First-principles data

In experiments on SrHfO3 (Pnma), the band gap is 6.1 eV (film, spectroscopic ellipsometry).
Q: What does SCAN give for cubic strontium hafnium oxide [Pm-3m, No. 221]?
A: The calculated smallest direct gap is 4.559 eV.

Task: estimate the DFT (r2SCAN) result for HfZrSn2S8 [C2/m, No. 12].
Answer: calculated smallest direct gap 0.748 eV

Task: estimate the HSE06@PBE result for AlB3N4 [C2/m] (at 4 GPa).
Answer: calculated smallest direct gap 3.529 eV

Q: What does hybrid DFT (HSE06) give for ZrSnS4 [P-3m1]?
A: The calculated smallest direct gap is 2.336 eV.

Q: What does DFT (LDA) give for W3MoSe6Te2 [Pmm2, No. 25] ([001] axis strained uniaxially by +2%)?
A: The calculated smallest direct gap is 0.822 eV.

Experiment gives HfO2 (phase not stated) at ambient pressure a smallest direct gap of 5.9 eV.
Task: estimate the GW (G₀W₀@PBE) result for anatase hafnium(IV) oxide [I41/amd, No. 141] (at 9 GPa).
Answer: calculated smallest direct gap 6.676 eV

Task: estimate the DFT (LDA) result for a two-dimensional (2D) nanosheet of hafnium(IV) selenide (in-plane strain: +1.6%, biaxial).
Answer: calculated smallest direct gap 1.351 eV

Q: What does hybrid DFT (HSE06) give for ordered CaS0.5Se0.5 [P-6m2, No. 187]?
A: The calculated smallest direct gap is 3.767 eV.

Q: What does hybrid DFT (HSE06) give for LaBiAl2O6 [R32, No. 155]?
A: The calculated smallest direct gap is 3.773 eV.

Task: estimate the GW (G₀W₀@PBE) result for zirconium orthogermanate [P-4m2, No. 115].
Answer: calculated smallest direct gap 2.052 eV

As measured, TiO2 (anatase, I41/amd) has a smallest direct gap of 3.5 eV.
Q: What does PBE0 give for titanium(IV) oxide [P42/nmc, No. 137]?
A: The calculated smallest direct gap is 4.846 eV.

Task: estimate the r2SCANh result for Ta3VO10 [Pm, No. 6] (-0.75% (100) biaxial strain).
Answer: calculated smallest direct gap 2.866 eV

Task: estimate the DFT (PBEsol) result for Mg2ZnHgSTe3 [Pmm2] (+1% biaxial strain in the (001) plane, other dimensions held).
Answer: calculated smallest direct gap 0.595 eV

Task: estimate the HSEsol result for magnesium monosulfide [P63mc, No. 186] (at 12 GPa).
Answer: calculated smallest direct gap 5.147 eV

Task: estimate the DFT (PBE) result for lutetium orthotantalate [Pc, No. 7].
Answer: calculated smallest direct gap 3.626 eV

Task: estimate the rSCAN result for In3AlN4 [Cm].
Answer: calculated smallest direct gap 0.773 eV

Task: estimate the DFT (PBEsol) result for YSc2In3N6 [P3m1, No. 156] ((0001) biaxial strain, ε∥ = +2%, ε⊥ = 0).
Answer: calculated smallest direct gap 1.350 eV

Task: estimate the DFT (PBEsol) result for SrPbZr2O6 [Pmm2, No. 25].
Answer: calculated smallest direct gap 3.337 eV

Q: What does hybrid DFT (HSE06) give for GeSi5 [P3m1, No. 156]?
A: The calculated smallest direct gap is 2.026 eV.

Task: estimate the DFT (LDA) result for yttrium monoaluminate [R-3c, No. 167].
Answer: calculated smallest direct gap 5.002 eV

In experiments on BiSI (Pnma), the smallest direct gap is 1.63 eV (room-temperature photoluminescence peak).
Task: estimate the GLLB-SC result for demicheleite-(I) (bismuth thioiodide) [Pnma, No. 62].
Answer: calculated smallest direct gap 3.133 eV

Task: estimate the HSEsol result for a sheet of InGaSSe.
Answer: calculated smallest direct gap 2.134 eV

As measured, unstrained Se (P3221) has a smallest direct gap of 1.95 eV (at an unstated temperature).
Task: estimate the DFT (LDA) result for t-elemental selenium ([1-100] axis strained uniaxially by -3%).
Answer: calculated smallest direct gap 0.298 eV

Task: estimate the HSE06@PBE result for Ge2SiN4 [P21/m, No. 11].
Answer: calculated smallest direct gap 4.488 eV

Task: estimate the DFT (LDA) result for dreyerite (bismuth vanadium tetraoxide) (uniaxially strained by +2.4% along [110], zero transverse strain).
Answer: calculated smallest direct gap 2.589 eV

Task: estimate the r2SCAN+rVV10 result for TlNaI2 [P4/mmm].
Answer: calculated smallest direct gap 2.747 eV

Task: estimate the rev-vdW-DF2 result for alpha-LiAlO2 [R-3m].
Answer: calculated smallest direct gap 6.391 eV

Task: estimate the hybrid DFT (HSE06) result for tetragonal perovskite RbTaO3 [P4mm].
Answer: calculated smallest direct gap 4.205 eV

Measurements on In0.5Al0.5N (alloy, wurtzite, P63mc) find an optical gap of 2.56 eV (film, sputtered on sapphire, degenerate n-type 10^20-10^21 cm-3, Burstein-Moss shifted).
Q: What does GLLB-SC give for ordered In0.5Al0.5N [P3m1, No. 156]?
A: The calculated smallest direct gap is 1.904 eV.

Measurements on In0.5Ga0.5N (alloy, wurtzite, P63mc) find a band gap of 1.75 eV (film, 295 K, optical absorption).
Q: What does PBE0@PBE give for ordered In0.5Ga0.5N [Cm, No. 8]?
A: The calculated smallest direct gap is 1.893 eV.

Q: What does hybrid DFT (HSE06) give for KLaZr2O6 [I-42m] (at 4.5 GPa)?
A: The calculated smallest direct gap is 5.575 eV.

Q: What does LDA+U give for Cu2InAlO4 [Imm2, No. 44] (-0.5% (100) biaxial strain)?
A: The calculated smallest direct gap is 1.228 eV.